With PBE+D3(BJ), we obtain for Li<sub>4</sub>Cu<sub>2</sub>GeSb (P-4m2) (+3.6% biaxial strain in the (100) plane) a N(E) within ~0.2 eV of E<sub>F</sub> of 0.214 states/eV per atom.
With GGA-PBE, we obtain for alpha-GeTe (R3m) a stiffness matrix element C13 of 18.06 GPa, a stiffness matrix element C33 of 37.09 GPa, a stiffness matrix element C44 of 26.40 GPa, a Poisson's ratio (Voigt–Reuss–Hill average) of 0.203, a polycrystalline longitudinal elastic wave velocity v<sub>l</sub> of 3.322 km/s and a v<sub>t</sub> (polycrystal) of 2.029 km/s. Experimentally, it has a Poisson's ratio of 0.25 (rhombohedral, ceramic, 300 K, derived from ultrasonic sound velocities), a longitudinal speed of sound of 2.98 km/s (polycrystal, 300 K, resonant ultrasound) and a transverse speed of sound of 1.959 km/s (rhombohedral, ceramic, 300 K, ultrasonic flaw detector).
With Tersoff (force field), we obtain for CSi7 (Cm) (-1.5% biaxial strain in the (001) plane) an atomic volume of 17 Å3/atom.
With GGA-PBE, we obtain for NbSiC<sub>2</sub> (P3m1) a lowest ω<sub>opt</sub>(Γ) (< 0 if imaginary) of 47.84 1/cm.
With SevenNet-l3i5 (machine-learned potential), we obtain for R-Nb<sub>2</sub>O<sub>5</sub> (+1.5% uniaxial strain along [010], other dimensions held) a strain-induced change in total energy of 2.799 meV atom⁻¹ and a stress along the uniaxial loading direction (positive for tension) of 4.036 GPa.
With PET-OMAD-S+D3(BJ) (machine-learned potential), we obtain for ε-GaSe (-1.2% uniaxial strain along [11-20]) a strain-induced change in total energy of 0.936 meV atom⁻¹ and a stress along the uniaxial loading direction (positive for tension) of -1.097 GPa.
Calculations on WMoS<sub>3</sub>Se (P3m1) (-0.75% biaxial strain in the (0001) plane) with GW (G0W0@PBE) (remark: doubtful) yield a calculated band gap of 1.2 eV.
With r²SCAN, we obtain for MgAg<sub>5</sub>Cd<sub>4</sub> intermetallic (P4/mmm) (-3% biaxial strain in the (110) plane) a length of lattice vector a of 3.380 Å, a length of lattice vector c of 15.67 Å, a ρ<sub>calc</sub> of 9.416 g/cm3, an avg. NN distance r<sub>NN</sub> of 2.798 Å, a minimum distance from Cd to its nearest neighbors of 2.808 Å and a maximum distance from Cd to its first-shell neighbors of 3.380 Å.
Calculations on B11 TiAg (P4/nmm) with MACE-MPA-0 (machine-learned potential) yield an atomic volume of 18 Å3/atom. Measurements on TiAg (P4/mmm) find a volume of 17.17 Å³/atom (diffraction).
With PET-OMat-S (machine-learned potential), we obtain for In<sub>6</sub>GaAlN<sub>8</sub> (indium gallium aluminum nitride) (P3m1) (-3% uniaxial strain along [0001]) a strain-induced change in total energy of 8.321 meV atom⁻¹ and a stress along the uniaxial loading direction (positive for tension) of -5.845 GPa.
Calculations on rutile TiO2 (P42/mnm) (-3% biaxial strain in the (001) plane) with GGA-PBEsol yield an orientationally averaged effective hole mass (harmonic average) of 1.841 m0. In experiments on unstrained TiO2 (anatase, I41/amd), the hole mass is 0.8 m_e.
With r²SCAN+D3(BJ), we obtain for Cu6AlGa (Pmm2) a N(E) within ~0.2 eV of E<sub>F</sub> of 0.305 states/eV per atom.
Calculations on hexagonal InGaO<sub>3</sub> (+3% uniaxial strain along [0001], other dimensions held) with LDA yield an average electron effective mass of 0.18 m0.
With PBE+D3(BJ), we obtain for VTaSe<sub>4</sub> (vanadium tantalum selenide) (P-6m2) (+0.8% biaxial strain in the (0001) plane) a N(E) within ~0.2 eV of E<sub>F</sub> of 0.632 states/eV per atom, a spin polarization near E<sub>F</sub> of -23.93 %, a largest local spin magnetic moment μ<sub>spin</sub> of 0.851 μ_B, a strain-induced change in total energy of 1.412 meV atom⁻¹ and a ⟨σ<sub>∥</sub>⟩ (tension positive) of 1.577 GPa.
With PBE0@PBE, we obtain for Sn<sub>3</sub>Ge<sub>5</sub>Se<sub>7</sub>Te (Pm) a calculated minimum direct energy gap of 1.707 eV.
With GGA-PBE, we obtain for Ca<sub>3</sub>Ag<sub>2</sub> intermetallic (P4/mbm) (remark: doubtful) a N(E) within ~0.2 eV of E<sub>F</sub> of 0.792 states/eV per atom.
Calculations on MgCdSn2O6 (Pmn21) (+1.5% biaxial strain in the (001) plane, other dimensions held) with GGA-PBEsol yield a calculated minimum direct energy gap of 1.329 eV.
With PET-OMat-S (machine-learned potential), we obtain for HfZrSe<sub>4</sub> (hafnium zirconium selenide) (I-4m2) a stiffness matrix element C44 of 16.95 GPa.
With PW91, we obtain for Sn<sub>5</sub>Si<sub>3</sub> (tin silicide) (P3m1) a N(E) within ~0.2 eV of E<sub>F</sub> of 0.135 states/eV per atom.
Calculations on FeVO<sub>4</sub> (iron vanadium oxide) (Cmcm) with GGA-PBE yield an atomic volume of 12 Å3/atom. Experiment gives it a volume of 11.86 Å³/atom (diffraction).
Calculations on MgCd<sub>2</sub>ZnO<sub>4</sub> (magnesium cadmium zinc oxide) (Pm) (+1.2% biaxial strain in the (001) plane) with MACE-MPA-0 (machine-learned potential) yield a strain-induced change in total energy of 1.393 meV atom⁻¹ and a ⟨σ<sub>∥</sub>⟩ (tension positive) of 1.298 GPa.
Calculations on FeNi<sub>4</sub> intermetallic (C2/m) (+1.6% uniaxial strain along [100], other dimensions held) with CHGNet 0.3.0 (machine-learned potential) yield a strain-induced change in total energy of 1.731 meV atom⁻¹ and a stress along the uniaxial loading direction (positive for tension) of 3.270 GPa.
Calculations on SnSi<sub>5</sub>Ge<sub>6</sub> (C2) with GGA-PBEsol yield a formation energy per atom of 0.0 eV per atom.
Calculations on zinc blende AlAs (F-43m) (+0.5% biaxial strain in the (001) plane) with HSE06@PBE yield a calculated minimum direct energy gap of 2.460 eV. As measured, unstrained AlAs (zincblende, F-43m) has a smallest direct gap of 3.03 eV (300 K, excitonic gap, high impurity content, photoluminescence).
Calculations on cubic HfO<sub>2</sub> (Fm-3m) (at 3 GPa) with HSE06@PBE yield a calculated band gap of 5.6 eV. In the lab, HfO2 (phase not stated) at ambient pressure shows a band gap of 5.6 eV.
Calculations on trigonal Te (P3<sub>1</sub>21) (-3% uniaxial strain along [1-100]) with PET-OMat-S+D3(BJ) (machine-learned potential) (remark: without LO-TO splitting) yield a highest Γ-point phonon frequency of 134 1/cm. Measurements on unstrained Te (P3221) find a highest zone-centre phonon of 141 cm⁻¹ (Raman at room temperature).
Calculations on K<sub>2</sub>SnCl<sub>6</sub> (potassium tin chloride) (Fm-3m) with LDA yield an average electron effective mass of 0.36 m0.
With GGA-PBE, we obtain for the lead hafnium niobium oxide Pb2HfNbO6 (P4/mmm, no. 123) (P = 5 GPa) an atomic volume of 14 Å3/atom.
With LDA, we obtain for Hf<sub>2</sub>ZrTiS<sub>8</sub> (hafnium zirconium titanium sulfide) (P-42m) (remark: doubtful) an orientationally averaged effective hole mass (harmonic average) of 0.728 m0.
Calculations on Zn6SnO8 (Fm-3m) with PBE+U yield an atomic volume of 11 Å3/atom.
With GGA-PBE, we obtain for Pb<sub>4</sub>S<sub>2</sub>SeTe (Pm) (+0.75% biaxial strain in the (100) plane) an orientationally averaged effective hole mass (harmonic average) of 0.254 m0.
With LDA, we obtain for SnI<sub>2</sub> (tin iodide) (Pnma) (remark: doubtful: it includes the strain energy of another functional's geometry) a formation energy per atom of -0.8 eV per atom. As measured, SnI2 (C2/m) has a formation enthalpy of -34.3 kcal/mol (298 K).